{"formula": "Ga4Se3S", "sg": "No. 156", "case": "P3m1 configuration, 17% heteroatomic pairs", "xc": "PBE+D3(BJ)", "unit-cell edge length a [angstrom]": 3.727, "unit-cell edge length c [angstrom]": 15.70, "D_calc [g/cm³]": 4.817, "average nearest-neighbor distance [angstrom]": 2.436}
{"formula": "Mn4VO8", "sg": "No. 12", "xc": "PBE+U", "unit-cell edge length a [angstrom]": 10.56, "b [angstrom]": 5.883, "unit-cell edge length c [angstrom]": 4.995, "angle β between the conventional lattice vectors a and c [degrees]": 110.4}
{"formula": "BaTiO3", "sg": "No. 38", "xc": "DFT (PBE)", "unit-cell edge length a [angstrom]": 3.974, "b [angstrom]": 5.770, "unit-cell edge length c [angstrom]": 5.816, "D_calc [g/cm³]": 5.806, "average nearest-neighbor distance [angstrom]": 2.065, "shortest Ba–neighbor distance in the first coordination shell [angstrom]": 2.774, "lab value": "a = 3.99, b = 5.669, c = 5.682 Å (diffraction, on the paper's own axes); BaTiO3 (P4mm): density 6.02 g/cm³ (300 K)"}
{"formula": "NaAlAsI", "sg": "Fmmm", "case": "-0.5% biaxial strain in the (010) plane", "xc": "DFT (PBE)", "unit-cell edge length a [angstrom]": 6.877, "b [angstrom]": 11.11, "unit-cell edge length c [angstrom]": 11.66, "D_calc [g/cm³]": 3.754, "average nearest-neighbor distance [angstrom]": 2.768, "shortest Na–neighbor distance in the first coordination shell [angstrom]": 3.385}
{"formula": "Sn3HfF10", "sg": "No. 47", "xc": "DFT (PBE)", "unit-cell edge length a [angstrom]": 3.779, "b [angstrom]": 6.878, "unit-cell edge length c [angstrom]": 7.568, "D_calc [g/cm³]": 6.117, "average nearest-neighbor distance [angstrom]": 2.338}
{"formula": "TaNbP2", "sg": "Pmm2", "xc": "r2SCAN meta-GGA", "unit-cell edge length a [angstrom]": 3.330, "b [angstrom]": 3.330, "unit-cell edge length c [angstrom]": 11.43, "D_calc [g/cm³]": 8.802, "average nearest-neighbor distance [angstrom]": 2.531, "shortest Nb–neighbor distance in the first coordination shell [angstrom]": 2.535}
{"formula": "α-quartz BeF2", "sg": "P3121", "case": "-0.75% biaxial strain in the (0001) plane", "xc": "DFT (PBEsol)", "unit-cell edge length a [angstrom]": 4.709, "unit-cell edge length c [angstrom]": 5.202, "D_calc [g/cm³]": 2.345, "average nearest-neighbor distance [angstrom]": 1.551, "shortest Be–neighbor distance in the first coordination shell [angstrom]": 1.551, "largest Be–ligand distance in the first coordination shell [angstrom]": 1.556, "lab value": "unstrained BeF2 (amorphous, glass): density 1.99 g/cm³; unstrained BeF2 (quartz type, P3121): a = 4.75, c = 5.188 Å"}
{"formula": "HfSn3S8", "sg": "R-3m", "xc": "DFT (PBE)", "unit-cell edge length a [angstrom]": 7.464, "unit-cell edge length c [angstrom]": 18.10, "D_calc [g/cm³]": 4.512, "average nearest-neighbor distance [angstrom]": 2.585}
{"formula": "Ni", "sg": "No. 225", "xc": "DFT (PBEsol)", "unit-cell edge length a [angstrom]": 3.463, "D_calc [g/cm³]": 9.387, "average nearest-neighbor distance [angstrom]": 2.449, "shortest Ni nearest-neighbor distance [angstrom]": 2.449, "lab value": "a = 3.524 Å (fcc), density 8.9 g/cm³ (cubic, 293 K)"}
{"formula": "YCoGe", "sg": "No. 62", "xc": "DFT (PBE)", "unit-cell edge length a [angstrom]": 6.906, "b [angstrom]": 4.235, "unit-cell edge length c [angstrom]": 7.197}
{"formula": "MgCdSnGeO6", "sg": "R3", "xc": "DFT (PBEsol)", "unit-cell edge length a [angstrom]": 5.252, "unit-cell edge length c [angstrom]": 13.78, "D_calc [g/cm³]": 6.418, "average nearest-neighbor distance [angstrom]": 1.971, "shortest Cd–neighbor distance in the first coordination shell [angstrom]": 2.167, "largest Cd–ligand distance in the first coordination shell [angstrom]": 2.167}
{"formula": "LaGa2", "sg": "No. 191", "xc": "DFT (PBEsol)", "unit-cell edge length a [angstrom]": 4.273, "unit-cell edge length c [angstrom]": 4.379, "D_calc [g/cm³]": 6.675, "average nearest-neighbor distance [angstrom]": 2.744, "lab value": "a = 4.33, c = 4.41 Å (AlB2 type (C32))"}
{"formula": "HfZr3O8", "sg": "No. 25", "case": "-1% biaxial strain parallel to (001)", "xc": "DFT (PBEsol)", "unit-cell edge length a [angstrom]": 3.543, "b [angstrom]": 7.084, "unit-cell edge length c [angstrom]": 5.188, "D_calc [g/cm³]": 7.399, "average nearest-neighbor distance [angstrom]": 2.061, "shortest O–neighbor distance in the first coordination shell [angstrom]": 2.052}
{"formula": "Li2AgP", "sg": "No. 194", "case": "at 1.5 GPa", "xc": "r2SCAN meta-GGA", "unit-cell edge length a [angstrom]": 4.303, "unit-cell edge length c [angstrom]": 7.522, "D_calc [g/cm³]": 4.205, "average nearest-neighbor distance [angstrom]": 2.492, "shortest Ag–neighbor distance in the first coordination shell [angstrom]": 2.484, "largest Ag–ligand distance in the first coordination shell [angstrom]": 2.786}
{"formula": "SrFeO2", "sg": "P4/mmm", "xc": "DFT (PBEsol)", "unit-cell edge length a [angstrom]": 3.838, "unit-cell edge length c [angstrom]": 3.474, "D_calc [g/cm³]": 5.694, "average nearest-neighbor distance [angstrom]": 2.086, "shortest O–neighbor distance in the first coordination shell [angstrom]": 1.919, "largest O–ligand distance in the first coordination shell [angstrom]": 1.919, "lab value": "a = 3.991, c = 3.475 Å (diffraction)"}
{"formula": "ZrTi4N5", "sg": "I4/m", "xc": "DFT (PBE)", "unit-cell edge length a [angstrom]": 6.841, "unit-cell edge length c [angstrom]": 4.347, "D_calc [g/cm³]": 5.759, "average nearest-neighbor distance [angstrom]": 2.104, "shortest Ti–neighbor distance in the first coordination shell [angstrom]": 2.086, "largest Ti–ligand distance in the first coordination shell [angstrom]": 2.187}
{"formula": "SrBi2O6", "sg": "No. 162", "case": "-3% strain applied along the [0001] axis", "xc": "DFT (PBEsol)", "unit-cell edge length a [angstrom]": 5.613, "unit-cell edge length c [angstrom]": 5.185, "D_calc [g/cm³]": 7.062, "average nearest-neighbor distance [angstrom]": 2.167, "shortest O–neighbor distance in the first coordination shell [angstrom]": 2.123, "largest O–ligand distance in the first coordination shell [angstrom]": 2.123, "lab value": "unstrained SrBi2O6 (P-31m): a = 5.541, c = 5.34 Å (diffraction)"}
{"formula": "ScTaAl2", "sg": "Pmn21", "case": "-1% biaxial strain in the (001) plane", "xc": "DFT (PBEsol)", "unit-cell edge length a [angstrom]": 3.731, "b [angstrom]": 7.386, "unit-cell edge length c [angstrom]": 5.270, "D_calc [g/cm³]": 6.399, "average nearest-neighbor distance [angstrom]": 2.624, "shortest Ta–neighbor distance in the first coordination shell [angstrom]": 2.669}
{"formula": "Pb4S3Se", "sg": "No. 166", "case": "-4.5% biaxial strain parallel to (0001)", "xc": "DFT (PBEsol)", "unit-cell edge length a [angstrom]": 4.019, "unit-cell edge length c [angstrom]": 43.25, "D_calc [g/cm³]": 8.266, "average nearest-neighbor distance [angstrom]": 2.928, "shortest Se–neighbor distance in the first coordination shell [angstrom]": 2.999, "largest Se–ligand distance in the first coordination shell [angstrom]": 2.999}
{"formula": "ScZnInO4", "sg": "No. 160", "case": "+1.5% biaxial strain parallel to (0001)", "xc": "DFT (PBEsol)", "unit-cell edge length a [angstrom]": 3.452, "unit-cell edge length c [angstrom]": 26.08, "D_calc [g/cm³]": 5.354, "average nearest-neighbor distance [angstrom]": 2.040, "shortest In–neighbor distance in the first coordination shell [angstrom]": 2.219, "largest In–ligand distance in the first coordination shell [angstrom]": 2.252}
{"formula": "CsB2C6", "sg": "No. 38", "case": "+1.6% strain applied along the [010] axis", "xc": "DFT (PBE)", "unit-cell edge length a [angstrom]": 6.104, "b [angstrom]": 5.182, "unit-cell edge length c [angstrom]": 9.006, "D_calc [g/cm³]": 2.642, "average nearest-neighbor distance [angstrom]": 1.667, "shortest C–neighbor distance in the first coordination shell [angstrom]": 1.421}
{"formula": "rock salt BiSe", "xc": "DFT (PBE)", "unit-cell edge length a [angstrom]": 6.157, "D_calc [g/cm³]": 8.196, "average nearest-neighbor distance [angstrom]": 3.078, "lab value": "a = 5.99 Å (halite, 298 K); BiSe (nevskite, P-3m1): density 8.31 g/cm³"}
{"formula": "Ge3Si3N8", "sg": "No. 6", "case": "-0.5% biaxial strain parallel to (100)", "xc": "DFT (PBEsol)", "unit-cell edge length a [angstrom]": 7.829, "b [angstrom]": 2.978, "unit-cell edge length c [angstrom]": 7.805, "D_calc [g/cm³]": 4.343, "average nearest-neighbor distance [angstrom]": 1.759, "shortest N–neighbor distance in the first coordination shell [angstrom]": 1.725}
{"formula": "NbO2", "sg": "No. 141", "xc": "DFT (PBE)", "unit-cell edge length a [angstrom]": 4.037, "unit-cell edge length c [angstrom]": 8.863, "D_calc [g/cm³]": 5.744, "average nearest-neighbor distance [angstrom]": 2.019, "shortest Nb–neighbor distance in the first coordination shell [angstrom]": 2.019, "largest Nb–ligand distance in the first coordination shell [angstrom]": 2.161, "lab value": "NbO2 (tetragonal, I41/a): density 5.9 g/cm³ (theoretical density)"}
{"formula": "WTi3Si4", "sg": "Pmm2", "case": "-1% biaxial strain in the (001) plane", "xc": "DFT (PBE)", "unit-cell edge length a [angstrom]": 2.981, "b [angstrom]": 8.074, "unit-cell edge length c [angstrom]": 4.915, "D_calc [g/cm³]": 6.173, "average nearest-neighbor distance [angstrom]": 2.613, "shortest Ti–neighbor distance in the first coordination shell [angstrom]": 2.607}
{"formula": "MnFeCo3Ni3", "sg": "No. 115", "xc": "DFT (PBE)", "unit-cell edge length a [angstrom]": 3.561, "unit-cell edge length c [angstrom]": 7.042, "D_calc [g/cm³]": 8.623, "average nearest-neighbor distance [angstrom]": 2.495, "shortest Ni–neighbor distance in the first coordination shell [angstrom]": 2.486, "largest Ni–ligand distance in the first coordination shell [angstrom]": 2.521}
{"formula": "Pb5Se3Te2", "sg": "No. 12", "case": "-0.8% biaxial strain parallel to (0001)", "xc": "r2SCAN meta-GGA", "unit-cell edge length a [angstrom]": 7.683, "b [angstrom]": 4.433, "unit-cell edge length c [angstrom]": 18.56, "D_calc [g/cm³]": 8.105, "average nearest-neighbor distance [angstrom]": 3.137, "shortest Te–neighbor distance in the first coordination shell [angstrom]": 3.231}
{"formula": "LuVHg", "sg": "No. 42", "case": "-1% biaxial strain parallel to (010)", "xc": "DFT (PBEsol)", "unit-cell edge length a [angstrom]": 4.918, "b [angstrom]": 5.002, "unit-cell edge length c [angstrom]": 9.729, "D_calc [g/cm³]": 11.84, "average nearest-neighbor distance [angstrom]": 2.897, "shortest Lu–neighbor distance in the first coordination shell [angstrom]": 2.948}
{"formula": "ScInAlN3", "sg": "No. 44", "xc": "DFT (PBE)", "unit-cell edge length a [angstrom]": 3.127, "b [angstrom]": 4.529, "unit-cell edge length c [angstrom]": 9.403, "D_calc [g/cm³]": 5.706, "average nearest-neighbor distance [angstrom]": 2.141}
{"formula": "VSnSe4", "sg": "P-3m1", "case": "-2.4% biaxial strain in the (0001) plane", "xc": "PBE+D3(BJ)", "unit-cell edge length a [angstrom]": 3.561, "unit-cell edge length c [angstrom]": 11.95, "D_calc [g/cm³]": 6.146, "average nearest-neighbor distance [angstrom]": 2.594, "shortest Se–neighbor distance in the first coordination shell [angstrom]": 2.529, "largest Se–ligand distance in the first coordination shell [angstrom]": 2.658}
{"formula": "In3Ga2Al2P7", "sg": "No. 160", "case": "+2.4% biaxial strain parallel to (10-10)", "xc": "DFT-LDA", "unit-cell edge length a [angstrom]": 3.931, "unit-cell edge length c [angstrom]": 69.66, "D_calc [g/cm³]": 3.955, "average nearest-neighbor distance [angstrom]": 2.405, "shortest Al–neighbor distance in the first coordination shell [angstrom]": 2.377, "largest Al–ligand distance in the first coordination shell [angstrom]": 2.428}
{"formula": "CdZnTe2", "sg": "R3m", "case": "-0.75% biaxial strain in the (0001) plane", "xc": "DFT-LDA", "unit-cell edge length a [angstrom]": 4.344, "unit-cell edge length c [angstrom]": 21.71, "D_calc [g/cm³]": 6.080, "average nearest-neighbor distance [angstrom]": 2.638, "shortest Cd–neighbor distance in the first coordination shell [angstrom]": 2.732, "largest Cd–ligand distance in the first coordination shell [angstrom]": 2.759}